Formula & Symmetry & System & Functional & Result & experiment \\
\hline
alpha-manganese molybdate & - & - & r2SCAN & maximum atomic magnetic moment μ$_{max}$ 4.07 μB; μ$_{0M}$ 0.00 T; E(lowest non-FM order) − E(FM) -13 meV per magnetic atom & - \\
Cu$_7$O$_3$ & Cmce & - & r2SCAN & volume per atom 12.4 Å³ per atom & - \\
MgPNS$_2$ & P2$_1$2$_1$2$_1$ & - & r2SCAN+rVV10 & ρ$_{calc}$ 2.44 g cm⁻³; energy above the lowest-energy combination of other phases 89 meV atom⁻¹; E$_{coh}$ per atom 4.15 eV atom⁻¹ & - \\
Rb4KBaMg8Ga8(NO)F48·2H2O & P1 & - & r2SCAN & E$_{form}$ -3.05 eV atom⁻¹ & - \\
YNiCoO$_4$ & P2$_1$/c & - & r2SCAN+U & calculated bandgap 1.93 eV & - \\
Nb3N4 & Pbcn & - & r2SCAN & E$_{form}$ -1.16 eV atom⁻¹ & - \\
CoNb4SiTe4 & Ibam & - & r2SCAN+rVV10 & magnetic moment per atom 0.00 μ_B/atom & - \\
Y$_2$IrO$_5$ & C2/m & - & r2SCAN & ρ$_{calc}$ 7.02 g cm⁻³; energy above the lowest-energy combination of other phases 55 meV atom⁻¹; E$_{coh}$ per atom 6.43 eV atom⁻¹; DOS(E$_F$) 0.07 per eV per atom & - \\
LuYMn$_4$ & I$\bar{4}$m2 & - & PBEsol & K$_0$ 94 GPa & - \\
NbNiAs$_2$ & Pnma & without spin polarization & r2SCAN+rVV10 & volume per atom 15.7 Å³ per atom & NbNiAs2 (Pnma): volume = 15.42 Å³/atom (diffraction) \\
Sr$_4$ScO$_5$ & P$\bar{3}$m1 & - & r2SCAN & E$_{form}$ -2.98 eV atom⁻¹ & - \\
CoTiW2S6 & Pbcm & - & r2SCAN+rVV10 & ρ$_{calc}$ 6.81 g cm⁻³; energy above the lowest-energy combination of other phases 47 meV atom⁻¹; E$_{coh}$ per atom 5.50 eV atom⁻¹; DOS(E$_F$) 0.19 per eV per atom & - \\
CdF$_2$ (cadmium fluoride) & P4$_2$/mnm & - & r2SCAN & E$_{form}$ -2.45 eV atom⁻¹ & CdF2 (Fm-3m): formation enthalpy = -164.9 kcal/mol (298 K) \\
LuNiO3 & Pnma & double counting: following, bands: pbesol, kelvin: 600 & PBEsol+DMFT at 600 K, paramagnetic & calculated energy gap of the paramagnetic state from dynamical mean-field theory 0.0 eV; mass enhancement m*/m from DFT+DMFT 3.04; linear specific-heat coefficient γ (DMFT, per f.u.) 14.4 mJ/(mol K²); maximum persistent local magnetic moment along one axis in the paramagnetic state (DMFT) 0.69 μB; largest single-axis instantaneous local moment from dynamical mean-field theory 1.39 μB & - \\
tavorite-type lithium vanadium fluorophosphate & - & - & r2SCAN+U & E$_{form}$ -2.74 eV atom⁻¹ & - \\
FeNi$_3$Ge$_3$As(210) surface & Pm & - & r2SCAN & surface energy 1.32 J/m² & - \\